Within DFT-PBEsol, Mn₅CdS (#123) (constrained to the Mn₅CdSe lattice) is found to have a density of states within about 0.4 eV of the Fermi level of 0.824 states/eV per atom and a largest spin moment on one atom of 3.399 μB.
TiV₃O₈ (#8) ((001) in-plane biaxial strain of -3.6%, no out-of-plane cell relaxation) was studied in DFT-PBEsol, where its density of states within about 0.4 eV of the Fermi level equals 0.406 states/eV per atom, its spin polarisation near the Fermi level equals 74.31 %, its largest spin moment on one atom equals 1.022 μB, its energy relative to the unstrained cell equals 48.47 meV/atom and its mean in-plane stress, positive in tension equals -20.20 GPa.
FeCoB (#38) was studied in DFT-PBE, where its density of states within about 0.4 eV of the Fermi level equals 0.885 states/eV per atom, its spin polarisation near the Fermi level equals -36.42 % and its largest spin moment on one atom equals 2.170 μB.
WV3Se6Te2 (P3m1) was studied in rev-vdW-DF2, where its density of states within about 0.4 eV of the Fermi level equals 0.453 states/eV per atom, its spin polarisation near the Fermi level equals -19.94 % and its largest spin moment on one atom equals 0.879 μB.
Within DFT-r2SCAN, NbV₃O₈ (#65) is found to have a density of states within about 0.4 eV of the Fermi level of 0.379 states/eV per atom, a spin polarisation near the Fermi level of 99.71 % and a largest spin moment on one atom of 1.392 μB.
L10 PtMn (uniaxial strain ∥ [001]: +1%) was studied in DFT-PBEsol (remark: doubtful: the run may have ended in a false, metastable or unconverged electronic or spin state), where its density of states within about 0.4 eV of the Fermi level equals 0.596 states/eV per atom, its largest spin moment on one atom equals 3.441 μB, its energy relative to the unstrained cell equals 0.707 meV/atom and its uniaxial stress, positive in tension equals 1.840 GPa. In the lab, unstrained PtMn (P4/mmm) shows an ordered moment of 4.3 μB (powder, for Mn, 295 K, neutron diffraction).
NbWTa2S3Te3Se2 (P3m1) (-3% biaxial strain in the (0001) plane) was studied in DFT-r2SCAN, where its density of states within about 0.4 eV of the Fermi level equals 0.662 states/eV per atom.
FeCo₃S₈ (#148) was studied in DFT-PBEsol, where its density of states within about 0.4 eV of the Fermi level equals 0.525 states/eV per atom, its spin polarisation near the Fermi level equals 35.08 % and its largest spin moment on one atom equals 0.655 μB.
La2TiNbO7 (Ama2) was studied in DFT (LDA) (remark: doubtful), where its density of states within about 0.4 eV of the Fermi level equals 0.361 states/eV per atom and its spin polarisation near the Fermi level equals 48.39 %.
Cu₃PS₄ (#4) was studied in WC, where its density of states within about 0.4 eV of the Fermi level equals 0.459 states/eV per atom.
InSbTe₃ (#2) was studied in SCAN, where its density of states within about 0.4 eV of the Fermi level equals 0.267 states/eV per atom.
Within DFT-r2SCAN, Nb2CN (I4/mmm) is found to have a density of states within about 0.4 eV of the Fermi level of 0.422 states/eV per atom and an energy relative to the P4/nmm order of -13.88 meV/atom.
WNb₃S₇Se (#156) was studied in optB88-vdW (remark: doubtful), where its density of states within about 0.4 eV of the Fermi level equals 0.540 states/eV per atom.
Ti₂Nb₃VN₆ (#8) ((001) in-plane biaxial strain of -3%, no out-of-plane cell relaxation) was studied in DFT-PBE, where its density of states within about 0.4 eV of the Fermi level equals 0.438 states/eV per atom, its energy relative to the unstrained cell equals 43.46 meV/atom and its mean in-plane stress, positive in tension equals -24.83 GPa.
Within r2SCAN+rVV10, WV₃SeTe₇ (#6) (ε_biax = -1% in the (001) plane) is found to have a density of states within about 0.4 eV of the Fermi level of 0.604 states/eV per atom, an energy relative to the unstrained cell of 2.110 meV/atom and a mean in-plane stress, positive in tension of -1.410 GPa.
Within PBE+D3(BJ), PtSSe (#156) (uniaxial strain ∥ [11̄00]: -1%) is found to have a density of states within about 0.4 eV of the Fermi level of 0.210 states/eV per atom, an energy relative to the unstrained cell of 0.846 meV/atom and a uniaxial stress, positive in tension of -1.474 GPa.